Relaxed structures from a DFT study of vanadium (V, which isn't a vacancy) on Nb's site in LiNbO3 (R3c)

They can include metastable forms and reference structures, such as a clean host or a free molecule. Learned potentials proposed many of the starting structures, and made any amorphous part.

A periodic cell (Li38Nb37O114V, charge +1, atomic moments summing to 0.8 μB), relaxed in r2SCAN with forces of up to 0.11 eV/Å left:
190
Lattice="7.7065 10.3818 4.6279 12.8441 -1.4831 -4.6279 -5.1376 11.8649 -4.6279" pbc="T T T"
Li 7.779 10.405 -9.201
O 8.28 9.029 -7.631
O 6.108 10.529 -7.569
O 8.608 11.629 -7.64
Li 5.127 8.888 -6.896
Li 10.232 8.92 -6.937
Li 7.715 13.272 -6.937
Nb 10.279 5.94 -6.236
V 7.741 10.336 -6.157
Nb 2.562 10.37 -6.23
Nb 10.267 14.825 -6.245
O 12.158 3.021 -5.357
O 9.277 4.581 -5.368
O 6.825 5.754 -5.357
O 11.949 5.756 -5.352
O 4.493 7.492 -5.365
O 9.591 7.49 -5.363
O 1.583 9.012 -5.351
O 11.814 9.041 -5.36
O 6.809 9.105 -5.382
O -0.882 10.201 -5.36
O 4.271 10.193 -5.388
O 9.272 10.215 -5.385
O 7.06 11.775 -5.449
O 1.89 11.912 -5.358
O 12.151 11.932 -5.358
O 4.145 13.456 -5.364
O 9.276 13.452 -5.37
O 6.814 14.593 -5.378
O 11.95 14.659 -5.354
O 9.589 16.362 -5.355
O 11.854 17.916 -5.354
Li 10.27 3.023 -4.646
Li 2.565 7.396 -4.624
Li 7.717 7.431 -4.619
Li 12.858 7.412 -4.626
Li 5.155 11.839 -4.634
Li -0.01 11.875 -4.624
Li 10.254 11.852 -4.626
Li 7.696 16.316 -4.632
Li 12.852 16.318 -4.623
Nb 10.182 0.136 -4.048
Nb 12.841 4.44 -3.914
Nb 7.706 4.458 -3.912
Nb -0.004 8.909 -3.907
Nb 5.12 8.905 -3.919
Nb 10.282 8.864 -3.914
Nb -2.602 13.34 -3.887
Nb 2.571 13.35 -3.915
Nb 7.725 13.359 -3.933
Nb 12.822 13.374 -3.944
Nb 10.279 17.783 -3.914
Nb 15.401 17.836 -3.901
O 5.82 1.546 -3.056
O 10.968 1.53 -3.051
O 8.71 3.075 -3.058
O 3.248 6.001 -3.053
O 6.147 7.547 -3.073
O 8.597 8.719 -3.05
O 5.83 10.443 -3.062
O 10.938 10.445 -3.08
O 8.702 11.973 -3.067
O 13.827 11.981 -3.052
O 6.034 13.14 -3.092
O 16.302 13.173 -3.06
O 6.14 16.427 -3.051
O 8.617 -0.172 -3.046
O 3.561 3.091 -3.04
O 13.828 3.074 -3.036
O 6.038 4.275 -3.044
O 11.166 4.263 -3.039
O 8.401 5.985 -3.039
O 13.523 5.985 -3.041
O 0.993 7.541 -3.04
O 11.252 7.525 -3.028
O -1.681 8.74 -3.036
O 3.474 8.739 -3.033
O 13.727 8.711 -3.049
O 0.688 10.439 -3.032
O 16.096 10.441 -3.05
O -1.576 11.978 -3.039
O 3.559 11.981 -3.046
O 0.892 13.17 -3.041
O 11.171 13.181 -3.044
O -1.888 14.896 -3.041
O 3.251 14.889 -3.04
O 8.393 14.861 -3.037
O 13.534 14.89 -3.045
O 0.997 16.446 -3.044
O 11.269 16.428 -3.032
O 16.404 16.473 -3.037
O 3.466 17.625 -3.035
O 8.599 17.607 -3.04
O 13.724 17.624 -3.04
O 10.953 19.333 -3.046
Li 7.69 1.491 -2.29
Li -0.008 5.929 -2.309
Li 5.142 5.935 -2.315
Li 10.275 5.92 -2.284
Li 15.414 5.926 -2.306
Li 2.564 10.392 -2.289
Li 7.706 10.379 -2.339
Li 12.816 10.368 -2.326
Li 0.001 14.838 -2.326
Li 5.141 14.817 -2.324
Li 10.278 14.83 -2.283
Li 15.428 14.846 -2.31
Li 7.709 19.288 -2.308
Nb 15.332 11.879 -1.668
Nb 0.003 2.96 -1.603
Nb 5.131 2.958 -1.594
Nb 10.26 2.962 -1.606
Nb 2.562 7.401 -1.6
Nb 7.706 7.42 -1.607
Nb 12.856 7.407 -1.599
Nb 17.987 7.404 -1.607
Nb -0.009 11.876 -1.61
Nb 5.144 11.861 -1.618
Nb 10.267 11.856 -1.616
Nb 2.568 16.33 -1.597
Nb 7.695 16.329 -1.596
Nb 12.855 16.306 -1.605
Nb 5.142 20.767 -1.602
O 11.955 11.673 -0.751
O 17.091 11.72 -0.761
O 1.902 0.067 -0.729
O 4.151 1.607 -0.725
O 1.666 2.781 -0.714
O 6.819 2.782 -0.733
O 4.456 4.511 -0.725
O 9.596 4.495 -0.719
O 1.579 6.043 -0.72
O 11.853 6.048 -0.728
O 6.71 6.06 -0.734
O 4.244 7.242 -0.731
O 9.382 7.229 -0.727
O 14.527 7.231 -0.725
O 1.886 8.952 -0.728
O 7.022 8.957 -0.729
O 12.167 8.953 -0.73
O 17.312 8.952 -0.708
O 4.146 10.509 -0.731
O 9.286 10.498 -0.73
O 14.438 10.503 -0.733
O 19.569 10.48 -0.706
O 1.662 11.683 -0.725
O 6.817 11.686 -0.733
O 4.47 13.411 -0.747
O 9.599 13.401 -0.732
O 14.727 13.404 -0.74
O 6.716 14.948 -0.731
O 1.574 14.959 -0.732
O 11.858 14.958 -0.721
O 4.244 16.146 -0.726
O 9.379 16.131 -0.733
O 1.888 17.872 -0.719
O 7.013 17.855 -0.716
O 4.142 19.43 -0.7
O 1.676 20.615 -0.714
Li 2.577 4.432 0.017
Li 7.698 4.449 0.013
Li 5.139 8.902 0.001
Li 10.275 8.895 0.007
Li 15.409 8.875 0.019
Li 2.574 13.35 -0.027
Li 7.708 13.342 0.002
Li 12.838 13.342 0.021
Li 5.121 17.811 0.019
Nb 5.133 5.933 0.704
Nb 10.277 5.936 0.714
Nb 2.565 10.377 0.706
Nb 7.707 10.38 0.709
Nb 12.838 10.385 0.705
Nb 5.141 14.834 0.702
Nb 10.272 14.828 0.711
O 3.459 5.754 1.588
O 5.818 7.478 1.592
O 10.965 7.471 1.594
O 3.557 9.027 1.597
O 8.705 9.021 1.588
O 13.852 9.027 1.581
O 6.031 10.202 1.584
O 11.172 10.208 1.586
O 8.387 11.922 1.589
O 6.127 13.472 1.594
O 8.599 14.649 1.596
O 5.813 16.381 1.584
Li 7.711 7.42 2.321
Li 5.142 11.859 2.257
Li 10.278 11.864 2.336

A periodic cell (Li38Nb37O114V, charge +3, atomic moments summing to 0.8 μB), relaxed in r2SCAN:
190
Lattice="7.7065 10.3818 4.6279 12.8441 -1.4831 -4.6279 -5.1376 11.8649 -4.6279" pbc="T T T"
O 8.27 9.052 -7.606
O 6.056 10.487 -7.641
O 8.833 11.573 -7.355
Li 10.262 8.896 -7.092
Li 5.019 8.826 -6.949
Li 7.663 13.478 -6.855
V 7.253 10.346 -6.378
Nb 10.304 5.992 -6.266
Nb 2.559 10.375 -6.235
O 9.18 10.909 -6.245
Nb 10.283 14.841 -6.247
O 12.169 3.022 -5.354
O 9.289 4.611 -5.369
O 6.832 5.775 -5.358
O 4.475 7.485 -5.351
O 9.587 7.585 -5.397
O 6.732 9.084 -5.385
O 11.726 9.089 -5.372
O -0.882 10.199 -5.36
O 4.241 10.183 -5.358
O 6.983 11.772 -5.445
O 1.91 11.924 -5.359
O 12.157 11.943 -5.368
O 4.14 13.456 -5.355
O 9.258 13.48 -5.382
O 6.81 14.592 -5.373
O 11.956 14.658 -5.353
O 9.595 16.366 -5.355
O 11.852 17.908 -5.351
O 11.933 5.789 -5.329
O 1.571 9.007 -5.35
Li 10.301 3.026 -4.652
Li 2.562 7.385 -4.626
Li 12.901 7.418 -4.63
Li 7.713 7.458 -4.617
Li 0.11 11.782 -4.629
Li 5.094 11.844 -4.581
Li 7.695 16.299 -4.624
Li 12.858 16.327 -4.618
Li 10.345 12.008 -4.546
Nb -2.222 13.396 -4.158
Nb 10.177 0.121 -4.028
Nb 7.793 4.482 -3.975
Nb 12.843 4.453 -3.903
Nb 10.349 8.746 -3.855
Nb 0.03 8.891 -3.919
Nb 5.073 8.903 -3.889
Nb 2.578 13.361 -3.903
Nb 7.713 13.357 -3.92
Nb 12.854 13.384 -3.936
Nb 10.278 17.763 -3.899
Nb 15.385 17.845 -3.891
O 8.595 -0.184 -3.05
O 5.838 1.562 -3.101
O 8.712 3.086 -3.06
O 6.055 4.327 -3.073
O 6.149 7.562 -3.075
O -1.678 8.726 -3.051
O 8.599 8.733 -3.104
O 13.701 8.691 -3.057
O 5.807 10.439 -3.05
O 10.902 10.425 -3.147
O 8.712 11.946 -3.119
O -1.527 11.968 -3.109
O 6.03 13.138 -3.078
O 11.178 13.166 -3.065
O 16.31 13.17 -3.052
O -1.848 14.884 -3.056
O 10.973 1.517 -3.032
O 3.579 3.087 -3.046
O 13.841 3.081 -3.041
O 11.168 4.253 -3.037
O 3.249 5.999 -3.048
O 8.421 5.994 -3.046
O 13.536 5.978 -3.015
O 11.261 7.432 -2.976
O 0.985 7.52 -3.03
O 3.432 8.736 -3.017
O 0.686 10.426 -3.026
O 16.086 10.436 -3.049
O 3.553 11.993 -3.031
O 13.834 11.983 -3.047
O 0.891 13.179 -3.042
O 3.256 14.895 -3.034
O 8.386 14.85 -3.027
O 13.543 14.896 -3.036
O 6.134 16.422 -3.035
O 11.274 16.417 -3.025
O 1.009 16.451 -3.047
O 16.4 16.493 -3.024
O 3.47 17.627 -3.029
O 8.598 17.595 -3.034
O 13.711 17.626 -3.038
O 10.934 19.328 -3.039
Li 7.701 10.376 -2.356
Li 7.699 1.462 -2.296
Li 0 5.907 -2.301
Li 15.432 5.92 -2.308
Li 5.138 6.013 -2.331
Li 2.555 10.397 -2.271
Li 12.805 10.363 -2.341
Li 5.14 14.818 -2.303
Li 10.282 14.813 -2.285
Li 0.047 14.858 -2.279
Li 15.437 14.854 -2.341
Li 7.706 19.276 -2.306
Li 10.278 5.87 -2.218
Nb 5.265 3.106 -1.733
Nb 15.341 11.872 -1.658
Nb -0.006 2.952 -1.589
Nb 10.248 2.958 -1.599
Nb 2.557 7.397 -1.588
Nb 7.713 7.428 -1.612
Nb 12.9 7.397 -1.555
Nb 17.965 7.405 -1.607
Nb 10.259 11.841 -1.632
Nb -0.017 11.891 -1.617
Nb 5.142 11.864 -1.598
Nb 2.583 16.342 -1.589
Nb 7.694 16.318 -1.587
Nb 12.854 16.306 -1.589
Nb 5.148 20.776 -1.594
O 4.296 1.571 -0.803
O 6.845 2.804 -0.751
O 11.95 11.642 -0.789
O 1.898 0.082 -0.67
O 4.461 4.49 -0.734
O 9.607 4.501 -0.718
O 1.56 6.045 -0.717
O 11.873 6.047 -0.694
O 6.713 6.067 -0.749
O 4.245 7.23 -0.738
O 9.384 7.229 -0.728
O 14.56 7.241 -0.706
O 1.884 8.947 -0.72
O 12.169 8.942 -0.73
O 7.027 8.961 -0.741
O 17.306 8.959 -0.728
O 4.13 10.513 -0.723
O 9.283 10.489 -0.742
O 14.44 10.496 -0.736
O 19.595 10.478 -0.671
O 1.637 11.671 -0.719
O 6.819 11.689 -0.734
O 17.098 11.715 -0.745
O 4.474 13.415 -0.729
O 9.607 13.38 -0.738
O 14.74 13.411 -0.741
O 6.718 14.945 -0.709
O 11.865 14.946 -0.721
O 1.575 14.963 -0.734
O 4.249 16.148 -0.709
O 9.381 16.115 -0.726
O 7.014 17.849 -0.715
O 1.898 17.871 -0.707
O 4.145 19.457 -0.679
O 1.67 20.583 -0.735
O 1.666 2.749 -0.646
Li 12.84 13.319 -0.068
Li 2.554 4.474 0.021
Li 7.722 4.473 0.041
Li 5.133 8.905 0.001
Li 10.277 8.897 0.018
Li 15.422 8.879 0.029
Li 2.58 13.349 -0.031
Li 7.717 13.335 0.014
Li 5.123 17.82 0.011
Nb 5.149 5.937 0.707
Nb 10.288 5.938 0.729
Nb 2.557 10.374 0.713
Nb 7.699 10.377 0.704
Nb 12.844 10.385 0.701
Nb 5.147 14.835 0.719
Nb 10.277 14.83 0.709
O 3.463 5.743 1.576
O 5.818 7.476 1.583
O 10.955 7.479 1.606
O 3.552 9.018 1.591
O 8.705 9.036 1.6
O 13.832 9.027 1.589
O 6.027 10.198 1.577
O 11.171 10.219 1.587
O 8.381 11.922 1.59
O 6.131 13.472 1.623
O 8.621 14.626 1.614
O 5.807 16.39 1.615
Li 10.265 11.87 2.141
Li 5.124 11.846 2.248
Li 7.705 7.43 2.333
Li 7.709 10.322 4.497

A periodic cell (Li16Nb15O48V, charge +4), relaxed in r2SCAN with forces of up to 0.50 eV/Å left:
80
Lattice="-5.1376 -8.8986 0 -10.2753 0 0 -5.1376 -2.9662 -9.2559" pbc="T T T"
Li -7.903 -7.489 -9.251
Li -12.791 -7.345 -9.189
Li -10.168 -3.069 -9.226
Nb -15.582 -6.276 -8.801
Nb -17.696 -10.349 -8.705
Nb -12.81 -10.353 -8.567
Nb -10.244 -5.933 -8.569
O -9.25 -10.836 -7.669
O -14.454 -10.595 -7.661
O -17.267 -8.842 -7.667
O -14.427 -7.288 -7.682
O -9.223 -7.287 -7.685
O -11.92 -6.181 -7.681
O -11.782 -2.842 -7.692
O -12.143 -8.877 -7.628
O -6.742 -6.046 -7.605
O -9.603 -4.412 -7.642
O -6.63 -2.884 -7.567
Li -12.543 -4.529 -6.964
Li -7.766 -4.525 -6.973
O -14.22 -3.228 -7.015
Li -15.374 -8.908 -6.863
Li -10.263 -8.781 -6.901
Nb -12.874 -7.397 -6.24
Nb -7.706 -7.417 -6.222
Nb -10.249 -2.934 -6.225
V -5.652 -2.894 -6.088
O -3.783 -2.944 -5.556
O -16.084 -10.315 -5.358
O -13.859 -8.754 -5.357
O -8.764 -8.787 -5.405
O -13.544 -5.779 -5.44
O -11.348 -4.287 -5.377
O -11.157 -10.36 -5.292
O -16.324 -7.593 -5.329
O -11.201 -7.615 -5.34
O -8.378 -5.865 -5.325
O -6.146 -4.281 -5.294
O -8.599 -3.167 -5.313
Li -10.293 -5.933 -4.913
Li -7.67 -10.285 -4.602
Li -15.402 -5.944 -4.623
Li -7.851 -1.463 -4.509
Nb -15.408 -8.877 -3.923
Nb -10.283 -8.905 -3.917
Nb -12.806 -4.57 -3.895
Nb -7.78 -4.473 -3.856
O -4.256 -4.655 -3.077
O -12.23 -2.932 -3.126
O -4.159 -1.372 -3.08
O -11.921 -9.091 -3.017
O -6.806 -9.137 -3.043
O -9.504 -7.363 -3.043
O -14.744 -7.345 -3.032
O -11.881 -5.901 -3.01
O -6.759 -5.814 -3.015
O -9.477 -4.574 -2.968
O -7.074 -2.945 -2.987
O -9.262 -1.329 -3.019
Li -10.344 -2.854 -2.554
Li -12.904 -7.515 -2.38
Li -7.576 -7.507 -2.34
Li -5.144 -2.986 -2.327
Nb -10.134 -6.04 -1.741
Nb -5.143 -5.91 -1.616
Nb -7.691 -1.506 -1.572
Nb -2.579 -1.518 -1.621
O -11.145 -7.383 -0.77
O -3.566 -2.883 -0.755
O -8.337 -8.871 -0.714
O -13.472 -8.829 -0.746
O -6.153 -7.3 -0.738
O -8.598 -6.081 -0.663
O -11.13 -4.578 -0.718
O -5.821 -4.401 -0.73
O -11.164 -1.73 -0.712
O -6.013 -1.679 -0.713
O -13.796 -6.193 -0.623
O -8.745 -2.76 -0.556
Li -15.387 -8.885 -0.387

A periodic cell (Li16Nb15O48V, charge +4), relaxed in r2SCAN with forces of up to 0.53 eV/Å left:
80
Lattice="-5.1376 -8.8986 0 -10.2753 0 0 -5.1376 -2.9662 -9.2559" pbc="T T T"
Li -12.84 -7.447 -9.211
Li -7.711 -7.341 -9.176
O -9.663 -9.671 -8.86
Nb -17.669 -10.516 -8.772
Nb -10.323 -5.935 -8.552
Nb -12.827 -10.441 -8.451
Nb -15.4 -5.927 -8.517
O -17.443 -8.986 -7.692
O -12.154 -8.839 -7.69
O -14.425 -7.311 -7.65
O -9.298 -7.25 -7.658
O -6.81 -6.19 -7.678
O -11.975 -6.107 -7.662
O -9.604 -4.363 -7.715
O -14.501 -10.59 -7.638
O -14.837 -4.321 -7.633
O -11.91 -2.926 -7.601
O -6.589 -2.801 -7.561
Li -7.717 -4.488 -7.083
Li -15.431 -8.904 -6.912
Li -10.337 -8.762 -6.908
Li -12.983 -4.486 -6.948
Nb -12.87 -7.46 -6.261
Nb -7.737 -7.47 -6.257
Nb -10.31 -3.012 -6.257
V -5.226 -3.154 -6.086
O -13.886 -3.2 -5.463
O -10.874 -10.539 -5.423
O -16.091 -10.392 -5.366
O -13.852 -8.801 -5.356
O -8.757 -8.84 -5.412
O -16.325 -7.686 -5.417
O -11.186 -7.691 -5.384
O -8.587 -3.182 -5.366
O -13.508 -5.898 -5.336
O -8.367 -5.911 -5.344
O -11.252 -4.392 -5.309
O -6.066 -4.383 -5.262
Li -15.38 -6.083 -4.906
Li -12.838 -10.378 -4.675
Li -10.258 -6.074 -4.722
Li -2.621 -1.524 -4.691
Nb -10.274 -8.942 -3.955
Nb -12.752 -4.516 -3.97
Nb -7.83 -4.4 -4.007
Nb -15.431 -8.939 -3.936
O -11.972 -9.191 -3.119
O -6.823 -9.1 -3.075
O -9.676 -7.376 -3.07
O -14.792 -7.332 -3.076
O -12.182 -2.93 -3.099
O -6.874 -5.903 -3.01
O -9.449 -4.629 -3.033
O -4.271 -4.571 -3.042
O -7.046 -2.999 -3.024
O -9.295 -1.38 -3.033
O -4.129 -1.348 -3.023
O -11.944 -5.833 -2.928
Li -12.892 -7.532 -2.648
Li -7.861 -7.567 -2.43
Li -10.301 -2.927 -2.286
Li -5.134 -2.85 -2.295
Nb -5.308 -5.723 -1.983
Nb -2.537 -1.55 -1.656
Nb -10.152 -5.878 -1.619
Nb -7.719 -1.536 -1.626
O -5.841 -4.408 -0.75
O -11.142 -1.786 -0.764
O -6.035 -1.671 -0.762
O -13.533 -8.86 -0.699
O -8.13 -8.79 -0.73
O -11.119 -7.413 -0.716
O -8.52 -6.17 -0.741
O -10.956 -4.5 -0.66
O -8.703 -2.867 -0.705
O -3.58 -2.817 -0.736
O -13.874 -6.105 -0.615
O -5.608 -7.274 -0.439
Li -4.897 -0.16 -0.13
Li -10.264 -0.232 -0.028

A periodic cell (Li38Nb37O114V, charge +3, atomic moments summing to 0.8 μB), relaxed in r2SCAN with forces of up to 0.11 eV/Å left:
190
Lattice="7.7065 10.3818 4.6279 12.8441 -1.4831 -4.6279 -5.1376 11.8649 -4.6279" pbc="T T T"
O 8.398 8.935 -7.697
O 6.087 10.433 -7.724
O 8.505 11.577 -7.679
Li 10.336 8.814 -7.042
Li 7.748 13.353 -7.048
Li 5.016 8.834 -6.95
V 7.459 10.038 -6.762
Nb 2.549 10.369 -6.257
Nb 10.266 14.84 -6.252
Nb 10.274 5.96 -6.243
O 6.745 9.043 -5.566
O 12.143 3.038 -5.365
O 9.276 4.615 -5.37
O 6.823 5.759 -5.357
O 4.476 7.5 -5.395
O 9.578 7.587 -5.415
O 11.712 9.091 -5.369
O -0.899 10.21 -5.358
O 4.254 10.208 -5.404
O 1.861 11.911 -5.359
O 12.131 11.944 -5.354
O 4.119 13.433 -5.367
O 6.815 14.495 -5.38
O 11.948 14.645 -5.37
O 9.576 16.372 -5.358
O 11.846 17.908 -5.363
O 11.929 5.785 -5.34
O 1.578 9.018 -5.348
O 8.666 10.795 -5.315
O 7.534 11.508 -5.277
O 9.27 13.484 -5.334
Li 10.266 3.053 -4.655
Li 2.575 7.403 -4.64
Li 7.721 7.435 -4.64
Li 12.89 7.417 -4.646
Li -0.047 11.866 -4.631
Li 7.683 16.323 -4.642
Li 12.776 16.293 -4.644
Li 4.956 11.844 -4.505
Li 10.32 11.987 -4.499
Nb 10.164 0.118 -4.065
Nb 15.326 17.62 -4.081
Nb 2.508 13.318 -3.955
Nb 12.836 4.449 -3.919
Nb 7.699 4.451 -3.913
Nb 10.328 8.769 -3.863
Nb 0.014 8.911 -3.915
Nb 5.102 8.905 -3.949
Nb -2.65 13.315 -3.904
Nb 12.838 13.382 -3.941
Nb 7.776 13.456 -3.86
Nb 10.27 17.771 -3.911
O 8.597 -0.18 -3.064
O 5.799 1.538 -3.051
O 8.723 3.068 -3.066
O 8.407 5.986 -3.055
O 6.156 7.565 -3.117
O -1.678 8.708 -3.061
O 8.581 8.742 -3.117
O 13.7 8.693 -3.072
O 10.884 10.438 -3.122
O 16.088 10.434 -3.059
O 5.826 10.463 -3.123
O 3.536 11.992 -3.062
O 13.827 11.981 -3.057
O 6.05 13.125 -3.129
O 16.303 13.167 -3.07
O 3.253 14.87 -3.063
O 13.545 14.901 -3.055
O 0.993 16.429 -3.074
O 6.154 16.419 -3.059
O 16.394 16.457 -3.056
O 3.462 17.607 -3.063
O 13.729 17.623 -3.073
O 10.99 1.458 -3.022
O 3.556 3.088 -3.038
O 13.83 3.086 -3.043
O 11.172 4.229 -3.032
O 6.041 4.266 -3.04
O 3.256 6.006 -3.05
O 13.521 5.985 -3.036
O 0.993 7.547 -3.037
O 11.243 7.45 -2.991
O 3.477 8.741 -3.046
O 0.653 10.454 -3.022
O -1.644 11.967 -3.025
O 8.712 12.042 -2.996
O 0.846 13.171 -3.046
O 11.188 13.178 -3.042
O -1.956 14.858 -3.029
O 8.451 14.938 -2.999
O 11.277 16.423 -3.044
O 8.598 17.63 -3.027
O 10.936 19.332 -3.048
Li 7.673 1.494 -2.319
Li -0.014 5.943 -2.311
Li 5.145 5.942 -2.331
Li 10.261 5.856 -2.252
Li 15.419 5.918 -2.319
Li 2.548 10.392 -2.289
Li 7.707 10.392 -2.345
Li 12.804 10.36 -2.34
Li -0.047 14.848 -2.337
Li 5.17 14.806 -2.34
Li 15.434 14.825 -2.291
Li 7.702 19.295 -2.316
Li 10.317 14.842 -2.248
Nb 15.327 11.868 -1.671
Nb 2.603 16.216 -1.689
Nb 5.096 2.945 -1.596
Nb 10.251 2.919 -1.618
Nb -0.018 2.983 -1.622
Nb 2.562 7.394 -1.603
Nb 7.706 7.421 -1.633
Nb 12.893 7.398 -1.574
Nb 17.969 7.396 -1.622
Nb -0.029 11.901 -1.609
Nb 5.146 11.862 -1.623
Nb 10.267 11.854 -1.592
Nb 12.862 16.304 -1.605
Nb 7.698 16.363 -1.57
Nb 5.141 20.752 -1.619
O 1.876 0.058 -0.761
O 6.699 6.071 -0.764
O 7.024 8.965 -0.767
O 19.526 10.498 -0.768
O 6.817 11.686 -0.755
O 11.973 11.662 -0.768
O 4.479 13.422 -0.777
O 1.84 17.817 -0.767
O 4.111 1.606 -0.702
O 1.628 2.774 -0.706
O 6.802 2.772 -0.743
O 4.441 4.502 -0.734
O 9.624 4.463 -0.725
O 11.864 6.044 -0.722
O 1.566 6.051 -0.725
O 4.244 7.24 -0.739
O 9.376 7.215 -0.745
O 14.553 7.239 -0.72
O 12.164 8.945 -0.749
O 17.293 8.946 -0.744
O 1.894 8.963 -0.749
O 4.133 10.521 -0.744
O 9.295 10.484 -0.734
O 14.44 10.495 -0.736
O 1.622 11.681 -0.72
O 17.081 11.729 -0.739
O 9.614 13.406 -0.713
O 14.738 13.407 -0.745
O 1.578 14.938 -0.75
O 6.714 14.968 -0.736
O 11.857 14.966 -0.722
O 9.377 16.149 -0.708
O 4.235 16.155 -0.742
O 7.001 17.888 -0.722
O 4.135 19.399 -0.737
O 1.676 20.582 -0.744
Li 2.554 4.428 0.009
Li 7.696 4.454 -0.05
Li 5.139 8.9 -0.013
Li 10.273 8.881 0.004
Li 15.414 8.875 0.014
Li 2.588 13.331 -0.021
Li 7.704 13.35 -0.001
Li 12.841 13.341 0.014
Li 5.149 17.817 0.016
Nb 5.13 5.925 0.689
Nb 10.286 5.925 0.707
Nb 2.556 10.367 0.703
Nb 7.703 10.375 0.691
Nb 12.83 10.382 0.697
Nb 5.136 14.844 0.699
Nb 10.269 14.836 0.72
O 3.457 5.736 1.583
O 5.812 7.464 1.574
O 10.956 7.469 1.58
O 3.549 9.013 1.578
O 8.697 9.018 1.569
O 13.842 9.021 1.575
O 6.027 10.184 1.563
O 11.164 10.194 1.572
O 8.369 11.918 1.579
O 6.119 13.475 1.565
O 8.592 14.657 1.591
O 5.796 16.392 1.598
Li 7.706 7.417 2.208
Li 5.153 11.848 2.231
Li 10.25 11.842 2.33
Li 7.7 10.405 4.342

A periodic cell (Li16Nb15O48V, charge +3, net moment 1 μB), relaxed in HSE06 with forces of up to 0.20 eV/Å left:
80
Lattice="-5.1376 -8.8986 0 -10.2753 0 0 -5.1376 -2.9662 -9.2559" pbc="T T T"
Li -7.731 -7.387 -9.215
Li -12.818 -7.321 -9.23
Li -10.156 -3.098 -9.248
Nb -17.637 -10.348 -8.747
Nb -12.903 -10.291 -8.578
Nb -10.272 -5.953 -8.544
Nb -15.428 -5.875 -8.494
O -14.458 -10.599 -7.652
O -17.324 -8.887 -7.654
O -11.917 -6.186 -7.665
O -6.801 -6.173 -7.653
O -11.794 -2.815 -7.692
O -12.216 -8.883 -7.605
O -9.27 -7.25 -7.649
O -14.408 -7.199 -7.626
O -9.677 -4.427 -7.645
O -14.895 -4.349 -7.608
O -6.77 -2.848 -7.61
O -9.136 -10.747 -7.317
Li -12.834 -4.487 -7.109
Li -7.851 -4.558 -6.985
Li -15.389 -8.872 -6.879
Li -10.345 -8.717 -6.848
V -5.609 -2.991 -6.327
Nb -12.885 -7.371 -6.215
Nb -7.698 -7.424 -6.226
Nb -10.31 -2.969 -6.207
O -13.953 -2.486 -6.233
O -11.006 -10.509 -5.434
O -8.775 -8.724 -5.371
O -16.034 -10.332 -5.344
O -13.869 -8.681 -5.332
O -16.366 -7.636 -5.322
O -11.24 -7.649 -5.325
O -8.316 -5.889 -5.339
O -13.473 -5.79 -5.342
O -11.39 -4.24 -5.322
O -6.124 -4.238 -5.346
O -8.683 -3.224 -5.328
Li -10.231 -5.963 -4.798
Li -7.623 -10.23 -4.559
Li -15.381 -5.943 -4.597
Li -7.792 -1.482 -4.584
Nb -15.407 -8.89 -3.898
Nb -10.246 -8.854 -3.877
Nb -7.714 -4.464 -3.893
Nb -12.759 -4.608 -3.797
O -12.26 -2.954 -3.099
O -4.133 -1.335 -3.079
O -11.897 -9.148 -3.046
O -6.773 -9.137 -3.038
O -14.784 -7.362 -3.011
O -9.596 -7.386 -3.011
O -6.714 -5.749 -3.012
O -9.396 -4.657 -3.022
O -4.188 -4.68 -3.048
O -7.105 -2.952 -3.022
O -9.263 -1.289 -3.012
O -11.842 -5.89 -2.911
Li -12.893 -7.538 -2.432
Li -7.65 -7.476 -2.366
Li -5.138 -2.993 -2.354
Li -10.3 -2.867 -2.338
Nb -5.122 -5.954 -1.557
Nb -10.166 -5.821 -1.623
Nb -7.692 -1.49 -1.58
Nb -2.6 -1.504 -1.609
O -8.303 -8.864 -0.721
O -13.447 -8.839 -0.681
O -11.095 -7.316 -0.714
O -6.097 -7.269 -0.66
O -8.57 -6.095 -0.685
O -10.915 -4.468 -0.68
O -5.761 -4.433 -0.712
O -8.727 -2.759 -0.68
O -3.586 -2.804 -0.716
O -11.223 -1.763 -0.75
O -6.067 -1.723 -0.714
O -13.771 -6.201 -0.629
Li -10.281 -0.089 -0.209
